Simulation summary

## CHfNW [P3m1], (11-20) face, 5.9 Å thick layer
LDA results
E_vac − E_F: 3.90 eV

## 4H(b)-Se2Ta, atomically thin sheet, 2L
rev-vdW-DF2 results
remark: doubtful
E_vac − E_F: 5.60 eV

## tetragonal rutile O2V, (1 0 0) face, 11.3 Å thick layer
GGA-PBEsol results
E_vac − E_F: 5.73 eV
experiment: O2V (P21/c): work function 4.81 eV

## NbBiCl [P3m1], sheet, 2 layers
PBE+D3(BJ) results
E_vac − E_F: 3.75 eV

## HfSi2Ti [P2_1/m], (0 1 0) face, 7.4 Å thick layer
GGA-PBEsol results
E_vac − E_F: 3.82 eV

## CdMnSSe [R3m], (11-20) face, 7.6 Å thick layer
LDA results
remark: not the ground state
E_vac − E_F: 4.56 eV

## tetragonal WSi2 [I4/mmm], (001) surface, 7.8 Å film
GGA-PBEsol results
E_vac − E_F: 4.57 eV
experiment: WSi2 (I4/mmm): work function 4.7 eV (300 K)

## 1T-TiTe2 [P-3m1], sheet, 1 layer
LDA results
E_vac − E_F: 5.07 eV
experiment: TiTe2 (1T-CdI2 type, P-3m1): work function 5.5 eV ((001) face, very-low-energy electron diffraction)

## B2NbTi [Amm2], (0 1 0) face, 9.8 Å thick layer
LDA results
E_vac − E_F: 4.15 eV

## ε-FeSi [P2_13], (0 0 1) face, 6.6 Å thick layer
GGA-PBEsol results
remark: doubtful
E_vac − E_F: 4.59 eV

## WRuO4 [Cmmm], (010) surface, 3.4 Å film
r²SCAN results
E_vac − E_F: 5.86 eV

## B4Y [P4/mbm], (1 0 0) face, 14.2 Å thick layer
GGA-PBE results
E_vac − E_F: 3.69 eV
experiment: B4Y (phase not stated): work function 3.2 eV (1530 to 1890 K, Richardson value, powder cathode on Ta after conditioning, thermionic emission)

## TiMoSi2 [Pmn21], (100) surface, 7.9 Å film
GGA-PBE results
E_vac − E_F: 4.27 eV

## C3Ta2Zr [P-3m1], (11-20) face, 9.6 Å thick layer
vdW-DF-cx results
E_vac − E_F: 3.53 eV

## Cd2AsBr [R3m], sheet, 4 layers
PBE+D3(BJ) results
remark: doubtful
E_vac − E_F: 4.61 eV

## PTe2Ti2 [R-3m], atomically thin sheet, 3L
optB88-vdW results
E_vac − E_F: 5.10 eV

## CoNiSi2Ti [I-4m2], (1 0 0) face, 7.1 Å thick layer
GGA-PBEsol results
E_vac − E_F: 4.52 eV

## AlV [P-6m2], (11-20) face, 8.2 Å thick layer
GGA-PBEsol results
E_vac − E_F: 4.01 eV

## AuIn4Ir [R-3m], (11-20) face, 6.9 Å thick layer
GGA-PBE results
E_vac − E_F: 4.27 eV

## CrMo3N4 [P-3m1], (10-10) face, 12.2 Å thick layer
RPBE results
remark: doubtful
E_vac − E_F: 4.39 eV

## CGeSi2 [R3m], (11-20) face, 6.7 Å thick layer
GGA-PBEsol results
E_vac − E_F: 4.55 eV

## ullmannite-type PdSbTe, (0 0 1) face, 13.3 Å thick layer
LDA results
E_vac − E_F: 4.91 eV

## FeSe [P4/nmm], sheet, 2 layers
LDA results
remark: doubtful
E_vac − E_F: 4.58 eV
experiment: FeSe (P4/nmm): work function 5.05 eV (on the (001) face, by laser photoemission, on a cleaved crystal)

## orthorhombic PtSi, (0 1 0) face, 7.2 Å thick layer
r2SCAN+rVV10 results
E_vac − E_F: 5.00 eV
experiment: PtSi (Pnma): work function 4.97 eV